Simulation summary

MgCdZnTe3 [P1] was studied in PBEsol, where its static dielectric constant equals 10.

Within LDA, cubic TiNiSb (titanium nickel antimonide) [F-43m] is found to have a volume of 16 Å³/atom. As measured, TiNiSb (F-43m) has a volume of 16.87 Å³/atom (diffraction).

Within PBEsol, PdNi2Al [P4/mmm] (-0.5% uniaxial strain along [001]) (remark: without LO-TO splitting) is found to have a highest zone-center phonon of 309 cm-1.

trigonal SiP [P-3m1] (ε_biax = +0.5% in the (0001) plane) was studied in LDA, where its volume equals 20 Å³/atom. When unstrained SiP (Cmc21) is measured, the volume is 20.64 Å³/atom (293 K, diffraction).

orthorhombic Ca₂Co₂BSi [Immm] (ε_biax = -1% in the (100) plane) was studied in HSE06 (remark: without LO-TO splitting), where its highest zone-center phonon equals 839 cm-1.

hexagonal NaIrTe₂ (sodium iridium telluride) [P6₃/mmc] ((0001) in-plane biaxial strain of +1.5%, no out-of-plane cell relaxation) was studied in r2SCAN, where its energy relative to the unstrained cell equals 5.692 meV/atom and its mean in-plane stress, positive in tension equals 2.263 GPa.

Within HSE06, trigonal MoSiGe [P3₂12] (at 9 GPa) is found to have a volume of 13 Å³/atom.

Within PBEsol, rhombohedral Pd-Ni-Sn compound PdNiSn₄ [R-3m] is found to have an elastic constant C33 of 129.7 GPa, an elastic constant C44 of 32.51 GPa, a Poisson's ratio (Hill average) of 0.361, a longitudinal speed of sound in a polycrystal of 3.971 km/s, a transverse speed of sound in a polycrystal of 1.852 km/s and an elastic Debye temperature of 224.8 K.

monoclinic La₂Al₂SeS₃ [Pm] was studied in PBEsol, where its hole mass (harmonic mean over directions) equals 0.734 m_e, its shear modulus (Hill average) equals 43.14 GPa, its Young's modulus (Hill average) equals 107.0 GPa, its highest zone-centre vibration of the computed cell equals 382.4 cm⁻¹, its Poisson's ratio (Hill average) equals 0.240 and its longitudinal speed of sound in a polycrystal equals 5.064 km/s.

Within r2SCAN, rhombohedral Rb₂BaSrI₆ (rubidium barium strontium iodide) [R3] is found to have a volume of 53 Å³/atom.

Within MACE-MPA-0 (machine-learned potential), cubic Mo-Cd compound MoCd₄ [Im-3m] is found to have a shear modulus (Hill average) of 22.26 GPa, a Young's modulus (Hill average) of 58.16 GPa, an elastic constant C11 of 60.78 GPa, an elastic constant C12 of 44.84 GPa, an elastic constant C44 of 42.90 GPa and a Poisson's ratio (Hill average) of 0.307.

zinc-blende CdS [F-43m] (+1% biaxial strain in the (110) plane) was studied in r2SCAN-L, where its energy relative to the unstrained cell equals 1.299 meV/atom and its mean in-plane stress, positive in tension equals 0.842 GPa.

Within HSE06, orthorhombic InGa₂AlSb₃As [Amm2] is found to have a volume of 29 Å³/atom.

Within r2SCAN, NbN [I41md] (+2.4% biaxial strain in the (001) plane, other dimensions held) is found to have an energy relative to the unstrained cell of 31.86 meV/atom and a mean in-plane stress, positive in tension of 18.71 GPa.

γ-WO₃ (ε_[100] = -3%, uniaxial) was studied in PBEsol, where its lowest optical phonon at the zone centre (negative if imaginary) equals 33.74 cm⁻¹.

Within r2SCAN+rVV10, HfNbS2Te2 [P3m1] is found to have a lowest optical phonon at the zone centre (negative if imaginary) of 16.93 cm⁻¹.